Computed values

compound	space group	system	experiment	method	remark	result
Ag3In	P-3m1, #164	biaxially strained by +2.4% in the (0001) plane, cell otherwise fixed	-	r2SCAN	doubtful	mean Fermi velocity 11.83 10⁵ m/s
Al4P2AsSb	Cm, #8	uniaxial [010] strain of +3%	-	PBE	-	longest distance from Sb to its first shell of neighbours 2.661 Å; mean transverse strain -0.739 %
Li3Cd	Fm-3m, #225	lattice fixed to that of Li3Au	-	PBE+D4	-	density of states within about 0.2 eV of the Fermi level 0.389 states/eV per atom; mean Fermi velocity 8.619 10⁵ m/s; shear modulus (Hill average) 13.62 GPa; Young's modulus (Hill average) 37.14 GPa; elastic constant C11 50.80 GPa; elastic constant C12 42.60 GPa
SbTaC2	P3m1, #156	-	-	PBE+D3(BJ)	-	volume 16.9 Å³ per atom
CaTeO4	Cmcm, #63	-	CaTeO4 (Pna21): volume 16.87 Å³/atom (293 K, diffraction)	PBEsol	-	volume 15.2 Å³ per atom
Sc2InN3	Immm	-	-	rVV10	-	computed band gap 1.14 eV
Ba2SnTiO6	P4mm, #99	initial symmetry Pm	-	SevenNet-0 (machine-learned potential)	-	energy of formation -2.69 eV per atom
Ni5B3O9F	Cm	-	-	r2SCAN	-	largest spin moment on one atom 1.710 μB
ZrSi3O8	P3, #143	under an applied pressure of 1.5 GPa	-	HSE06@PBE	-	computed smallest direct gap 6.955 eV
defect chalcopyrite CdGa2Se4	I-4, #82	-	volume 25.28 Å³/atom (diffraction)	PW91	-	volume 26.7 Å³ per atom
TiW2HfSi4	Pmm2, #25	-	-	SevenNet-l3i5 (machine-learned potential)	-	lowest optical phonon at the zone centre (negative if imaginary) 43.12 cm⁻¹
Cs2HgO2	I4/mmm, #139	-1% equibiaxial strain in (001)	-	PBEsol	-	energy relative to the unstrained cell 0.560 meV/atom; mean in-plane stress, positive in tension -0.322 GPa
LiI	Fm-3m	at 3 GPa	LiI (Fm-3m) at ambient pressure: band gap 5.9 eV	HSE06	-	computed band gap 5.26 eV
KCu2NbSe4	Ama2, #40	-	-	PW91	doubtful	mean electron mass 1.44 electron masses
HfSiSe	P4/nmm, #129	+2% equibiaxial strain in (001)	unstrained HfSiSe (P4/nmm): a = 3.63, c = 8.32 Å; unstrained HfSiSe (tetragonal, P4/nmm): density 8.65 g/cm³ (X-ray density)	PBEsol	-	lattice constant a 3.659 Å; lattice constant c 8.080 Å; density 8.765 g/cm³; mean distance to the nearest neighbour 2.707 Å; shortest distance from Se to its first shell of neighbours 2.766 Å; longest distance from Se to its first shell of neighbours 3.229 Å
TaNb2N3	Cm, #8	biaxially strained by +3% in the (001) plane, cell otherwise fixed	-	PBE	-	mean distance to the nearest neighbour 2.239 Å; shortest distance from N to its first shell of neighbours 2.222 Å; longest distance from N to its first shell of neighbours 2.306 Å
tetragonal BiFeO3	-	+1.5% equibiaxial strain in (001)	BiFeO3 (perovskite): saturation moment per atom 0.01 μB (in a saturating field, 5 K, weak ferromagnetism of canted antiferromagnet, epitaxial film, SQUID magnetometry)	rev-vdW-DF2	-	net moment 0.00 μB per atom
BaMoO3	Pm-3m, #221	lattice fixed to that of BaBiO3	-	PBE	-	density of states within about 0.2 eV of the Fermi level 0.613 states/eV per atom
TaO2	-	atomically thin sheet	-	PBE	-	work function 6.83 eV
Nb2Ta3C5	C2/m	-	-	PET-MAD-S 1.6 (machine-learned potential)	-	energy of formation -0.72 eV per atom
ZrSnO4	Pc	-	-	PBEsol	-	hole mass (harmonic mean over directions) 2.332 m_e
PbSnS2	P4/mmm, #123	lattice fixed to that of PbSnSe2	-	PBE	-	shear modulus (Hill average) 24.74 GPa; Young's modulus (Hill average) 59.53 GPa; elastic constant C11 64.78 GPa; elastic constant C12 23.02 GPa; elastic constant C13 12.14 GPa; elastic constant C33 76.77 GPa
Pt4GeSi3	Pm, #6	uniaxial [100] strain of +2%	-	PBEsol	-	lattice constant a 5.742 Å; lattice constant b 3.596 Å; lattice constant c 5.933 Å; density 12.70 g/cm³; mean distance to the nearest neighbour 2.437 Å; shortest distance from Ge to its first shell of neighbours 2.509 Å
NbMoN2	P63/mmc, #194	lattice fixed to that of WMoN2	-	rSCAN	-	density of states within about 0.2 eV of the Fermi level 0.290 states/eV per atom
Al2TeSe	P-6m2, #187	-	-	PET-OMAD-S+D3(BJ) (machine-learned potential)	-	energy of formation -0.37 eV per atom
Ga2BP3	Imm2	+3% biaxial strain in the (001) plane	-	MACE-MPA-0 (machine-learned potential)	-	energy relative to the unstrained cell 11.36 meV/atom; mean in-plane stress, positive in tension 3.377 GPa
In2O3	R-3, #148	-	In2O3 (R-3c): volume 12.61 Å³/atom (diffraction)	RPBE+D3	-	volume 14.1 Å³ per atom
Ba3Sn2	P43212, #96	-	-	r2SCAN	-	volume 40.1 Å³ per atom
WMo3S8	Cm, #8	uniaxial [010] strain of +2%	-	PBE+D3(BJ)	-	longest distance from W to its first shell of neighbours 2.415 Å; mean transverse strain -0.435 %
CuGaAl	Fmmm, #69	-1.5% equibiaxial strain in (001)	-	PBEsol	-	longest distance from Ga to its first shell of neighbours 3.278 Å; strain normal to the (001) plane 1.323 %
InGaAl2N4	I-4, #82	-	-	PET-OMat-S (machine-learned potential)	-	volume 12.1 Å³ per atom
Y2RhZn	P4/mmm, #123	-3% equibiaxial strain in (001)	-	PBE	doubtful	mean Fermi velocity 3.464 10⁵ m/s; energy relative to the unstrained cell 13.24 meV/atom